Within r2SCAN meta-GGA, La₆PdAl₂ intermetallic (P6̄2m) is found to have a La 5d electron count per atom (filled states) of 2.3, an E_F-referenced center of mass of the occupied La 5d partial DOS of -1.22 eV, a La 4f electron count per atom (filled states) of 0.1, an E_F-referenced center of mass of the occupied La 4f partial DOS of -0.99 eV, a Pd 4d electron count per atom (filled states) of 9.1 and an E_F-referenced center of mass of the occupied Pd 4d partial DOS of -3.57 eV.

Measurements on C4H10I3NZr (P-1) find a volume of 15.13 Å³/atom (223 K, diffraction). C4H10I3NZr (P-1) was studied in r²SCAN+rVV10, where its volume equals 14.6 Å3/atom.

Within r2SCAN meta-GGA, V (Pmma) is found to have a Re(ε) at 633 nm of 0.77 and an Im(ε) at 633 nm of 27.

Within r2SCAN meta-GGA, the lithium platinum aluminum germanide Li₄Pt₂AlGe (P4̄m2) is found to have a ρλ along the worst axis of 14.0 ×10⁻¹⁶ Ω m².